With SevenNet-0 (machine-learned potential), we obtain for Zr3Ru3GeSi2 [P-62m] a shear modulus (Hill average) of 46.32 GPa, a Young's modulus (Hill average) of 128.3 GPa, an elastic constant C11 of 254.4 GPa, an elastic constant C12 of 150.4 GPa, an elastic constant C13 of 166.8 GPa and an elastic constant C33 of 202.4 GPa. Calculations on NOIF$_{4}$ [I4cm, #108] (at a pressure of 1 GPa) with DD-PBE0 yield a calculated smallest direct gap of 2.451 eV. With DFT-LDA, we obtain for La$_{3}$In$_{2}$Ga [P$\bar{3}$m1, #164] ((11$\bar{2}$0) in-plane biaxial strain of +1.6%) a density of states within about 0.2 eV of the Fermi level of 0.664 states/eV per atom. With DFT (r2SCAN), we obtain for Ag₄CuAuNb₂Te₈ [I4̄m2, No. 119] a calculated band gap of 1.18 eV. Calculations on Al5P4Sb [R3m] (+1.5% uniaxial strain along [0001]) with DFT (PBEsol) yield a density of states within about 0.2 eV of the Fermi level of 0.071 states/eV per atom, an energy relative to the unstrained cell of 1.938 meV/atom and a uniaxial stress, positive in tension of 1.938 GPa. With DFT (PBEsol), we obtain for Ta2Se3 [P21/m] (+0.75% biaxial strain in the (100) plane) a density of states within about 0.2 eV of the Fermi level of 0.400 states/eV per atom, an energy relative to the unstrained cell of 1.304 meV/atom and a mean in-plane stress, positive in tension of 1.368 GPa. With HSE06+D3, we obtain for C$_{5}$H$_{9}$NO$_{6}$S [P$\bar{1}$, #2] a calculated band gap of 4.52 eV. Calculations on TaZn$_{7}$ [Fm$\bar{3}$m, #225] ([111] axis strained uniaxially by +3%) with DFT (PBEsol) yield a density of states within about 0.2 eV of the Fermi level of 0.289 states/eV per atom and a uniaxial stress, positive in tension of 4.568 GPa. Calculations on ZrHfSe2Te2 [P2/m] (+1.5% uniaxial strain along [100]) with hybrid DFT (HSE06) yield a calculated band gap of 0.00 eV. Calculations on GeSi$_{6}$C [Amm2, #38] ([001] axis strained uniaxially by -1.5%) with hybrid DFT (HSE06) yield a calculated band gap of 0.00 eV. Calculations on PbGe$_{4}$S$_{2}$Te$_{3}$ [Cm, #8] with SevenNet-l3i5 (machine-learned potential) yield a shear modulus (Hill average) of 10.95 GPa, a Young's modulus (Hill average) of 29.05 GPa, a Poisson's ratio (Hill average) of 0.326, a longitudinal speed of sound in a polycrystal of 2.710 km/s, a transverse speed of sound in a polycrystal of 1.377 km/s and an elastic Debye temperature of 152.8 K. With DFT (r2SCAN), we obtain for MgHf$_{4}$TiNi$_{6}$ [Imm2, #44] ((001) in-plane biaxial strain of +0.5%) a lattice constant a of 4.395 Å, a lattice constant b of 6.309 Å, a lattice constant c of 13.17 Å, a density of 10.35 g/cm³, a mean distance to the nearest neighbour of 2.590 Å and a shortest distance from Ni to its first shell of neighbours of 2.508 Å. Calculations on Ag$_{5}$Au$_{3}$ [P4/mmm, #123] with DFT (r2SCAN) yield a calculated band gap of 0.00 eV. With DFT (PBEsol), we obtain for Mn$_{2}$Rh$_{3}$As [P$\bar{3}$m1, #164] a volume of 13.7 Å³ per atom. Calculations on Cs$_{2}$NpCl$_{6}$ [Fm$\bar{3}$m, #225] with DFT (PBEsol) yield a formation energy of -1.89 eV per atom. As measured, Cs2NpCl6 (P-3m1) has a formation enthalpy of -1976 kJ/mol (298.15 K, selected value of the NEA critical review). With evGW0@r2SCAN, we obtain for Al$_{5}$N$_{3}$O$_{3}$ [Pmm2, #25] a calculated band gap of 6.05 eV. Calculations on ZrNb$_{2}$Ti$_{3}$Ge$_{2}$Si [Amm2, #38] ((010) in-plane biaxial strain of +1.2%) with vdW-DF-cx yield a calculated band gap of 0.00 eV. With MS-PBEl, we obtain for CaAg$_{2}$GeSSe$_{3}$ [P1, #1] (remark: doubtful: it includes the strain energy of another functional's geometry) a formation energy of -0.60 eV per atom. Calculations on C$_{10}$H$_{10}$Cl$_{2}$ZnN$_{6}$O$_{2}$ [P$\bar{1}$, #2] with DFT-LDA yield a calculated smallest direct gap of 2.349 eV. Calculations on MgBi [P63/mmc] with DFT (r2SCAN) yield a density of 6.938 g/cm³, a mean distance to the nearest neighbour of 3.056 Å, a lattice constant a of 4.564 Å, a lattice constant c of 6.189 Å and a mean distance from the Mg site to its 8 nearest neighbours of 3.066 Å. Calculations on Cu3AsSe4 [I-42m] with MACE-MPA-0 (machine-learned potential) yield a volume of 22.2 Å³ per atom. Calculations on Ti$_{4}$O$_{4}$TeS$_{3}$ [I4mm, #107] with rev-vdW-DF2 yield a median energy of the optical transitions of 2.377 eV. Calculations on a 2D slab of Bi$_{2}$O$_{2}$ClBr (biaxial in-plane strain ε = -1%) with GLLB-SC yield a calculated band gap of 4.63 eV. Calculations on Ba$_{4}$YAsO$_{8}$ [Cmmm, #65] with DD-r2SCANH yield a calculated smallest direct gap of 5.754 eV.